DFT results

Crystal & Space group & Case & experimental value & Method & Remark & Result \\
\hline
rhombohedral As & - & - & volume = 21.30 Å³/atom (4 K, diffraction) & DFT-PBE & - & volume 22.6 Å³/atom \\
TiZrBa$_{2}$O$_{6}$ & No. 123 & uniaxial [001] strain of +2% & - & DFT-r2SCAN & - & lattice constant a 5.759 Å; lattice constant c 4.209 Å; density 6.064 g/cm³; mean distance to the nearest neighbour 2.192 Å; shortest distance from Ba to its first shell of neighbours 2.879 Å; longest distance from Ba to its first shell of neighbours 2.929 Å \\
SnSiSSe$_{3}$ & - & atomically thin sheet, lattice parameters set to SnGeSSe$_{3}$ values & - & DFT-HSE06 & - & computed band gap 0.74 eV \\
Ga$_{3}$In$_{2}$Sb$_{5}$ & No. 160 & - & - & DFT-PBEsol & - & density 5.611 g/cm³; mean distance to the nearest neighbour 2.692 Å; lattice constant a 4.441 Å; lattice constant c 54.47 Å; mean distance from the Sb site to its 4 nearest neighbours 2.722 Å \\
ScIn$_{3}$O$_{6}$ & No. 146 & - & - & mBJ & doubtful & hole mass (harmonic mean over directions) 2.381 m_e \\
WTi & No. 65 & under biaxial strain of -1% in the (001) plane & - & DFT-PBE & without LO-TO splitting & highest zone-center phonon 234 cm-1 \\
Sn$_{5}$C$_{4}$Ge & No. 160 & - & - & DFT-r2SCAN & doubtful: it includes the strain energy of another functional's geometry & formation energy 0.73 eV/atom \\
Co$_{6}$NbTa & No. 187 & under uniaxial strain of +2.4% in the [0001] direction, other dimensions fixed & - & DFT-PBEsol & - & mean distance to the nearest neighbour 2.452 Å; shortest distance from Ta to its first shell of neighbours 2.550 Å; longest distance from Ta to its first shell of neighbours 2.605 Å \\
Si$_{4}$C & No. 74 & - & - & PET-MAD-S 1.6 (machine-learned potential) & - & volume 16.4 Å³/atom \\
WMoS4 & - & sheet, -1.5% biaxial strain in its plane & - & DFT-PBE & - & electron affinity 3.92 eV \\
InGa7Te3Se5 & P3m1 & - & - & PET-MAD-S 1.6+D3(BJ) (machine-learned potential) & - & volume 27.2 Å³/atom \\
Ti$_{2}$PbSrO$_{6}$ & No. 121 & lattice parameters set to SrCaTi$_{2}$O$_{6}$ values & - & DFT-PBE & - & computed smallest direct gap 1.992 eV \\
CuRbTe & No. 129 & under biaxial strain of +1% in the (001) plane & - & r²SCAN+D3(BJ) & - & volume 28.7 Å³/atom \\
NiCuAl & P3m1 & - & - & DFT-PBEsol & - & volume 12.1 Å³/atom \\
Li$_{8}$GeO$_{6}$ & No. 185 & uniaxial [1$\bar{1}$00] strain of -0.5% & - & HSE06@PBE & - & computed band gap 5.41 eV \\
1T-SnSSe & - & under biaxial strain of -0.75% in the (0001) plane & - & PET-MAD-S 1.6+D3(BJ) (machine-learned potential) & - & lowest optical phonon at the zone centre (negative if imaginary) 141.6 cm⁻¹ \\
NbCo2Cu & P3m1 & - & - & MACE-MPA-0 (machine-learned potential) & - & shear modulus (Hill average) 42.21 GPa; Young's modulus (Hill average) 115.1 GPa; elastic constant C11 210.8 GPa; elastic constant C12 159.9 GPa; elastic constant C13 70.06 GPa; elastic constant C33 248.1 GPa \\
YLuTa2O8 & P2 & -1.2% biaxial strain in the (010) plane & - & DFT-PBEsol & - & hole mass (harmonic mean over directions) 1.940 m_e; energy relative to the unstrained cell 4.143 meV/atom; mean in-plane stress, positive in tension -4.464 GPa \\
AlTlH$_{4}$ & No. 123 & - & - & SevenNet-l3i5 (machine-learned potential) & - & formation energy 0.12 eV/atom \\
WTiO$_{5}$ & No. 107 & - & - & HSE03 & - & computed smallest direct gap 1.758 eV \\
Pb2HfTiO6 & P4/mmm & started as P4/mmm & - & DFT-PBE & - & volume 13.5 Å³/atom \\
Zn$_{3}$Mg$_{2}$O$_{5}$ & No. 160 & 2 GPa & - & vdW-DF2 & - & hole mass (harmonic mean over directions) 0.852 m_e \\
Ag$_{2}$SrGe$_{2}$ & No. 139 & - & a = 4.45, c = 10.85 Å (single crystal, single-crystal X-ray diffraction) & DFT-r2SCAN & - & density 6.934 g/cm³; mean distance to the nearest neighbour 2.728 Å; lattice constant a 4.459 Å; lattice constant c 10.81 Å; mean distance from the Ag site to its 4 nearest neighbours 2.673 Å \\
Cd3Mg4O7 & Imm2 & - & - & DFT (LDA) & - & computed smallest direct gap 1.106 eV \\
Ni$_{3}$Pd$_{2}$Co & No. 5 & uniaxial [001] strain of -1% & - & EAM (force field) & - & energy relative to the unstrained cell 0.497 meV/atom; uniaxial stress, positive in tension -1.281 GPa \\
CoCrRuSi & No. 216 & - & - & MACE-MPA-0 (machine-learned potential) & without LO-TO splitting & highest zone-center phonon 277 cm-1 \\
PtSn$_{2}$S$_{5}$Se & No. 8 & under biaxial strain of +3% in the (100) plane & - & DFT-PBE & - & computed band gap 0.91 eV \\
NbTa$_{3}$O$_{10}$ & No. 8 & under biaxial strain of +1.5% in the (100) plane & - & DFT-PBEsol & - & longest distance from Nb to its first shell of neighbours 2.259 Å; strain normal to the (100) plane -1.335 % \\
alpha-LaC$_{2}$ & - & - & volume = 16.95 Å³/atom (diffraction) & PW91 & - & volume 17.1 Å³/atom \\
LiAg & P3m1 & +1% uniaxial strain along [11-20] & unstrained LiAg (Pm-3m): volume = 15.90 Å³/atom (diffraction) & DFT-PBE & - & volume 17.6 Å³/atom \\
Fe$_{2}$Cr$_{2}$TiZr & No. 38 & under biaxial strain of -1% in the (010) plane & - & DFT-PBE & - & volume 13.6 Å³/atom \\
hexagonal WO3 & P6/mmm & - & - & DFT (LDA) & - & shear modulus (Hill average) 118.4 GPa; Young's modulus (Hill average) 294.9 GPa; elastic constant C11 400.7 GPa; elastic constant C12 95.62 GPa; elastic constant C13 33.85 GPa \\